First-principles data

Within r²SCAN, ZrFeAl in Imma is found to have a mean atomic volume of 16.2 Å³ per atom.
K27NaLi4Si32 in R3 was studied in r²SCAN+rVV10, where its mean atomic volume equals 29.8 Å³ per atom.
Within r²SCAN, Ca2YCuS4 in Pnma is found to have a mean atomic volume of 22.5 Å³ per atom.
Within r²SCAN, SmZr2N3 in P63mc is found to have a mean atomic volume of 13.2 Å³ per atom.
AcCdAsSe in I$\bar{4}$m2 was studied in r²SCAN+rVV10, where its mean atomic volume equals 28.5 Å³ per atom.
Experimentally, PbO2 (Pbcn) has a volume of 13.49 Å³/atom (diffraction). Within r²SCAN, α-PbO$_{2}$ in Pbcn is found to have a mean atomic volume of 13.7 Å³ per atom.
Within HSE06, KNaSn$_{2}$O$_{2}$F$_{6}$ in Pnma is found to have a mean atomic volume of 15.2 Å³ per atom.
Within vdW-DF-cx, Bi$_{3}$SbSe$_{4}$S$_{4}$ in Cm is found to have a mean atomic volume of 25.4 Å³ per atom.
La$_{10}$Al$_{2}$N$_{5}$ in P4/mmm was studied in PBEsol, where its mean atomic volume equals 23.5 Å³ per atom.
Within r²SCAN, CaUO4 in I41/amd (no spin) is found to have a mean atomic volume of 12.3 Å³ per atom.
Within r²SCAN+rVV10, Na$_{2}$Pd$_{2}$In in P2$_{1}$/m (spin-paired calculation) is found to have a mean atomic volume of 20.5 Å³ per atom.
Ni$_{3}$Ga$_{2}$Si$_{4}$ in Immm was studied in r²SCAN, where its mean atomic volume equals 13.5 Å³ per atom.
As measured, Zr2CuSb3 (P-4m2) has a volume of 22.51 Å³/atom (diffraction). Zr$_{2}$CuSb$_{3}$ in P$\bar{4}$m2 was studied in r²SCAN, where its mean atomic volume equals 22.2 Å³ per atom.
Ti$_{4}$TaC$_{5}$ in I4/m was studied in r²SCAN, where its mean atomic volume equals 10.3 Å³ per atom.
Ni$_{2}$In$_{2}$Al in P$\bar{3}$m1 was studied in PBEsol, where its mean atomic volume equals 15.9 Å³ per atom.
Fe$_{2}$Co$_{4}$ZnAl in P4/mmm was studied in r²SCAN, where its mean atomic volume equals 11.4 Å³ per atom.
Within r²SCAN, La$_{8}$AuTa$_{7}$O$_{32}$ in P1 is found to have a mean atomic volume of 13.7 Å³ per atom.
Within r²SCAN+rVV10, NbVO$_{5}$ in P2$_{1}$/m (spin-paired calculation) is found to have a mean atomic volume of 13.0 Å³ per atom.
Within HSE06, Ca7BeV4O12 in P3m1 is found to have a mean atomic volume of 12.1 Å³ per atom.
Within rev-vdW-DF2, RhBi$_{3}$ in Pnma is found to have a mean atomic volume of 27.3 Å³ per atom.
Within r²SCAN, HfZr$_{3}$O$_{8}$ in I$\bar{4}$2m is found to have a mean atomic volume of 11.2 Å³ per atom.
Ca3MgO4 in Cmmm was studied in PBE0, where its mean atomic volume equals 12.7 Å³ per atom.
Within r²SCAN, CaLuSi$_{2}$ in Pmmn is found to have a mean atomic volume of 21.6 Å³ per atom.
Within r²SCAN, Rh5In4Al in P2/m is found to have a mean atomic volume of 15.9 Å³ per atom.
Within r²SCAN, Nb$_{2}$WO$_{8}$ in Pmmn is found to have a mean atomic volume of 14.0 Å³ per atom.
Within r²SCAN, Sc$_{2}$S$_{3}$ in Fddd is found to have a mean atomic volume of 21.4 Å³ per atom.
Within r²SCAN, SrCe$_{2}$O$_{4}$ in Cmcm is found to have a mean atomic volume of 16.7 Å³ per atom.
Within HSE06+D3, TlIn$_{3}$O$_{3}$(OH)$_{5}$F in Pmn2$_{1}$ is found to have a mean atomic volume of 10.0 Å³ per atom.
LaRu2Si2 in I4/mmm was studied in r²SCAN, where its mean atomic volume equals 17.9 Å³ per atom.
Within r²SCAN, W2Co3Si in P63/mmc is found to have a mean atomic volume of 11.8 Å³ per atom.
Within r²SCAN, Cs2HfO2(O2) in Cmcm is found to have a mean atomic volume of 19.5 Å³ per atom.
Within r²SCAN+rVV10, Li$_{2}$W$_{5}$S$_{12}$ in P2 is found to have a mean atomic volume of 21.9 Å³ per atom.